Simulation summary

Ta2Pb [No. 139] / r²SCAN / calculated density: 15.94 g/cm3 / average nearest-neighbour interatomic distance: 2.911 Å / lattice parameter a: 3.578 Å / unit cell dimension c: 9.263 Å / average of the 10 shortest interatomic distances from the Pb site: 3.010 Å
Na2AuBi [No. 63] / SevenNet-0 (machine-learned potential) / formation energy from the elements: -0.38 eV per atom
InAl3 [No. 65] / DFT-LDA (remark: doubtful) / mean Fermi velocity ⟨vF⟩: 11.94 10⁵ m/s
Mo4SnGeC2 [No. 187] / GGA-PBEsol / formation energy from the elements: -0.12 eV per atom
TiGeAs [No. 129] / GGA-PBEsol / formation energy from the elements: -0.63 eV per atom
Nb2ZrTiS4Se4 [C2/m] / r2SCAN+D3(BJ)-ATM / formation energy from the elements: -1.31 eV per atom
Y3In [P4/mmm] / GGA-PBEsol / orientation-averaged ρλ product: 15.82 10⁻¹⁶ Ω m² / ρ0λ within the basal plane: 16.95 10⁻¹⁶ Ω m² / νH: 0.274 / longitudinal acoustic velocity (polycrystalline average): 3.871 km/s / speed of sound (shear waves, polycrystal): 2.160 km/s / Debye temperature ΘD from the average sound velocity: 234.1 K
Y2LuAlO6 [R-3], +2% biaxial strain in the (10-10) plane, other dimensions held / r²SCAN (remark: without LO-TO splitting) / ω_max(Γ): 658 cm-1
LiNaNb2O6 [No. 25] / HSE / theoretical E_gap: 3.34 eV
YAgSn2S4 [No. 10], -1% uniaxial strain along [001] / r²SCAN / theoretical minimum direct band gap: 0.989 eV
Cr2Ta2C3 [No. 12] / DFT-LDA (remark: doubtful: it includes the strain energy of another functional's geometry) / formation energy from the elements: -0.46 eV per atom
CaGe2Zn2 [No. 139], on the lattice of CaCu2Zn2 / GGA-PBEsol / DOS within ~0.2 eV of EF: 0.369 states/eV per atom / polarization-averaged intraband plasma energy: 4.937 eV / ab-plane unscreened plasma frequency: 4.790 eV / free-carrier plasma energy in the c direction: 5.218 eV / orientation-averaged ρλ product: 13.98 10⁻¹⁶ Ω m² / ρ0λ within the basal plane: 16.30 10⁻¹⁶ Ω m²
NiPd2Zn [No. 225] / optB88-vdW / wavenumber of the lowest-lying optical phonon at the Brillouin zone centre (negative if imaginary): 135.7 cm-1
TiGe [P4/mmm] / PBEsol+DMFT / largest local d moment surviving at long times in the paramagnet: 0.104 μ_B / maximum short-time (τ = 0) d-shell moment: 1.611 μ_B / quasi-particle mass in units of the bare band mass: 1.170
hexagonal-diamond Ge, +3% uniaxial strain along [1-100], other dimensions held / r²SCAN / theoretical E_gap: 0.00 eV
Sc3O4Br [No. 123] / DD-r2SCANH / theoretical E_gap: 3.83 eV
CdI2-type SiS2 [No. 164], +1% uniaxial strain along [11-20] / HSE06+D3 (remark: without LO-TO splitting) / ω_max(Γ): 591 cm-1; vs measured: unstrained SiS2 (bulk chain structure of edge-sharing tetrahedra, Ibam): highest zone-centre phonon 630 cm⁻¹ (Raman)
VCrIr3Ni3 [P-6m2] / PBEsol+DMFT / largest local d moment surviving at long times in the paramagnet: 1.247 μ_B / maximum short-time (τ = 0) d-shell moment: 2.420 μ_B / quasi-particle mass in units of the bare band mass: 1.719
tetragonal LaVO4 [No. 141] / GGA-PBEsol / formation energy from the elements: -3.12 eV per atom
Pt3Au2Cu [No. 164], -1.5% uniaxial strain along [1-100] / HSEsol / DOS within ~0.2 eV of EF: 0.334 states/eV per atom / energy difference ΔE with respect to the unstrained lattice: 2.864 meV per atom / σ (uniaxial, tension positive): -4.054 GPa
Sr2Mn2OS2F2 [No. 139] / SevenNet-l3i5 (machine-learned potential) / B0: 54 GPa
Mg2Zn2SSe3 [P3m1], +2% uniaxial strain along [11-20], other dimensions held / r²SCAN / static relative permittivity: 8.5
ZrTa [No. 129] / GGA-PBEsol / orientation-averaged ρλ product: 6.804 10⁻¹⁶ Ω m² / ρ0λ within the basal plane: 5.762 10⁻¹⁶ Ω m² / (ρλ)_c: 10.66 10⁻¹⁶ Ω m² / νH: 0.335 / longitudinal acoustic velocity (polycrystalline average): 4.112 km/s / speed of sound (shear waves, polycrystal): 2.048 km/s
InCl [No. 63], +1.5% biaxial strain in the (001) plane / r²SCAN / theoretical minimum direct band gap: 1.635 eV